IrRhZnGe (F-43m, no. 216), (110)-oriented surface, 6.5 Å thick | PBE | work function: 4.87 eV
sinoite (Si2N2O) | r2SCAN | volume: 11.9 Å³ per atom; vs observed: volume = 11.76 Å³/atom (diffraction)
Pt3ZnS4O2 (Amm2) | SevenNet-0 (machine-learned potential) | formation energy: -0.34 eV per atom
BiRuO3 (R3c, no. 161), neutral Bi(Ru), 30-atom supercell, elemental reference states | PBE | formation energy: 0.15 eV
Pb2SO5 (C2/m, no. 12), In(Pb) (5-fold site), In doping level: 12.5% | PBEsol (remark: doubtful: the cell isn't fully relaxed) | calculated widest gap near the Fermi level: 1.309 eV | calculated gap between filled and empty levels: 0.602 eV
ScAlO3 (R3c), Zr substituting for Al, 25% Zr | PBEsol | calculated widest gap near the Fermi level: 4.152 eV | calculated gap between filled and empty levels: 0.000 eV
FePd (R-3m, no. 166) | PBEsol | magnetic moment: 1.59 μB per atom; vs observed: FePd (alloy, Fm-3m): saturation moment per atom = 1.685 μB (magnetic induction)
SrRuO3 (Pnma, no. 62), (100)-oriented surface, 11.0 Å thick | PBEsol | surface energy: 1.28 J/m²
Al2GaPAs2 (Imm2), (100) surface, 5.9 Å film | HSE06@PBE | calculated band gap: 0.90 eV
4H-SiC, Ga(Si) (site 1 of 2), 1-in-16 replacement | r2SCAN | substitution energy: 2.56 eV
MoO2Br2 (Cc, no. 9), freestanding sheet, layer number N = 1 | rev-vdW-DF2 | calculated smallest direct gap: 1.172 eV
ordered Hf0.5Zr0.5O2 (Pmmn, no. 59), (100)-oriented surface, 3.6 Å thick | HSE06@PBE | calculated smallest direct gap: 5.591 eV
SrAl2Ga2 (I4/mmm, no. 139) | PET-OMat-S (machine-learned potential) | volume: 21.4 Å³ per atom
TiSeTe (R3m, no. 160), freestanding sheet, 5L | PBE+D3(BJ) | cleavage energy: 0.51 J/m²
BaCu2Ga (R-3m, no. 166), (11-20)-oriented surface, 8.7 Å thick | PBEsol | density of states within about 0.2 eV of the Fermi level: 0.710 states/eV per atom
HfWO5 (Pm), neutral O vacancy (site 4 of 5), 28-atom cell | PBE | density of states within about 0.4 eV of the Fermi level: 0.174 states/eV per atom